At the the study of adsorption in HSE06+D4 (starting from r2SCAN+rVV10's structures) level, the (001) surface of CsCuHfSe3 in P2_1/m shows an adsorption energy E_ads of CO calculated using HSE06 with the D4 dispersion correction of -0.70 eV.
At the DFT-r2SCAN level, ScW3N6 in C2/m (spin-unpolarized) shows an average volume per atom of 12.0 A^3/atom.
According to DFT-r2SCAN, Ru3B in P-31m has a ρ_calc of 10.71 g/cm³, an energy relative to competing phases of 319 meV per atom, an E_coh per atom of 6.11 eV atom⁻¹ and a D(EF) of 1.02 per eV per atom.
According to r2SCAN+rVV10, Ti2Co2SnTe in P-4m2 has a calculated band-gap energy of 1.11 eV.
According to r2SCAN+rVV10, AlSbO4 in I4_1md has an electron effective mass for density of states calculations of 0.33 m_e, a hole DOS mass of 1.43 m_e, a minimum interband spacing to the next-higher band over near-edge electron states of 2.32 eV, a m*e along the lightest axis of 0.30 m_e, a largest principal value of the conduction-band effective mass tensor of 0.36 m_e and an abs(Ec↑ − Ec↓) of 0.00 eV.
At the DFT-HSE06 level, Li4Be3ZnSb4 in I-42m shows a calculated direct band gap of 1.50 eV and a calculated band gap with SOC of 1.13 eV.
At the r2SCAN+rVV10 level, the (210) surface of IrTe2 in Pa-3 shows a WF of 4.72 eV. When IrTe2 (P-3m1) is measured, the work function is 5.3 eV (single crystal, (001) face, 298 K, photoemission secondary-electron edge).
According to the study of doping limits (r2SCAN+rVV10, against HSE06's band edges), PdIn2O4 in P2_1/c has an E_pin(p-type) − E_VBM of 0.22 eV and an n-type doping limit below the CBM of -0.08 eV.
According to r2SCANh, Zn3Be12GeSe16 in I-43m has a formation energy from the elements of -0.83 eV atom⁻¹.
According to r2SCAN+rVV10, PdSiSe3 in Pnnm has an average volume per atom of 23.7 A^3/atom.
According to r2SCAN+rVV10, Ga4SbAs3 in P3m1 has a total magnetic moment per atom of 0.00 Bohr magnetons per atom.
At the r2SCANh level, BaBeSe2 in I-42d shows a total magnetic moment per atom of 0.00 Bohr magnetons per atom.
At the an estimate of Ce³⁺'s light (PBEsol ΔSCF and a learned potential's force constants) level, CaGdLuO4 in Pnma shows a Ce(III) luminescence Stokes shift (est.) of 0.29 eV and an estimated spectral width of each of the two luminescence bands of trivalent cerium at 300 K of 225 meV.
According to DFT-HSE06, PmAlO3 in Pnma (remark: 4f levels left out) has a calculated band-gap energy of 5.79 eV.
According to DFT-HSE06, Cs5LaBi4Te10 in C2/m has a calculated band gap with SOC of 0.93 eV.
At the DFT-PBEsol level, the (221) surface of ordered Ti3In0.5Ga0.5 in Pm-3 shows a surface energy σ of 2.10 J/m².